Calculated properties

Within GGA-PBEsol, tungsten trisulfide (P6/mmm) (P = 4 GPa) is found to have a lattice parameter along the a axis of 8.872 angstrom, a lattice parameter c of 4.574 angstrom, a theoretical density of 4.474 g/cm³, a mean nearest-neighbour distance of 2.294 angstrom, a shortest center-to-vertex distance in the S coordination polyhedron of 2.287 angstrom and a distance from S to its farthest first-shell neighbor of 2.301 angstrom.

Within DFT-LDA, Y2InN3 (P-3m1) is found to have a calculated energy gap of 1.20 eV.

VPtTe4 (P2/m) (uniaxially strained by -2.4% along [100]) was studied in PBE+D3(BJ), where its atomic volume equals 24.3 A^3/atom.

Within HSE06@PBE, ZrSi5N8 (Pm) is found to have a calculated energy gap of 4.01 eV.

Measurements on unstrained Si (Fd-3m) find a volume of 20.02 Å³/atom (298 K, diffraction). beta-tin silicon (uniaxially strained by -2.4% along [110]) was studied in GFN1-xTB (tight binding), where its atomic volume equals 16.7 A^3/atom.

In the lab, unstrained La2CuO4 (Cmce) shows a density of 7.03 g/cm³ (single crystal, annealed in N2). In the lab, unstrained La2CuO4 (tetragonal, I4/mmm) shows a = 3.81, c = 13.18 Å. HTT lanthanum cuprate (biaxial ε_∥ = +3%, (001) plane) was studied in GGA-PBE, where its lattice parameter along the a axis equals 3.934 angstrom, its lattice parameter c equals 12.85 angstrom, its theoretical density equals 6.770 g/cm³, its mean nearest-neighbour distance equals 2.137 angstrom, its shortest center-to-vertex distance in the Cu coordination polyhedron equals 1.967 angstrom and its distance from Cu to its farthest first-shell neighbor equals 1.967 angstrom.

Within GGA-PBE, BeHgS2 (R3m) is found to have an atomic volume of 20.1 A^3/atom.

NaLiCo2O4 (Pmm2) (uniaxially strained by -1.6% along [001]) was studied in PET-OMAD-S (machine-learned potential), where its total energy per atom referenced to zero strain equals 0.437 meV atom⁻¹ and its uniaxial stress (tension positive) equals -0.871 GPa.

Within DFT-LDA, SnGe3O8 (Immm) is found to have an effective mass of electrons of 0.19 m_e.

Ta2AuAg (Pmmm) was studied in MACE-MPA-0 (machine-learned potential), where its lowest zone-center optical phonon frequency (negative if imaginary) equals 70.79 1/cm.

Zr2TiGeO8 (Cm) (biaxial ε_∥ = -2.4%, (010) plane) was studied in rigid-ion Morse (force field) (remark: doubtful: it relaxed to a cell whose proportions differ from the given one's by over 8%), where its total energy per atom referenced to zero strain equals 22.57 meV atom⁻¹ and its average of the two in-plane principal stresses (tension taken as positive) equals -12.44 GPa.

natrite (sodium carbonate) (biaxial ε_∥ = +2.4%, (001) plane) was studied in PBE0@PBE, where its calculated energy gap equals 6.39 eV.

Within GGA-PBEsol, PbCdSSe (R3m) (P = 2 GPa) (remark: without LO-TO splitting) is found to have a highest optical phonon frequency at Γ of 212 1/cm.

Within r²SCAN, Si7C (P-43m) (biaxial ε_∥ = -1.5%, (001) plane) is found to have a DOS near E_F (about ±0.2 eV) of 0.035 states/eV per atom, a total energy per atom referenced to zero strain of 5.099 meV atom⁻¹ and an average of the two in-plane principal stresses (tension taken as positive) of -3.322 GPa.

A 2D sheet of InGaSe2 was studied in MS2 (remark: doubtful), where its ionization potential (IP) equals 6.23 eV.

Within GGA-PBEsol, Mg2CdO3 (Immm) (biaxial ε_∥ = +1.5%, (001) plane) is found to have a harmonic mean of the directional hole effective masses of 1.162 m_e, a total energy per atom referenced to zero strain of 4.194 meV atom⁻¹ and an average of the two in-plane principal stresses (tension taken as positive) of 4.339 GPa.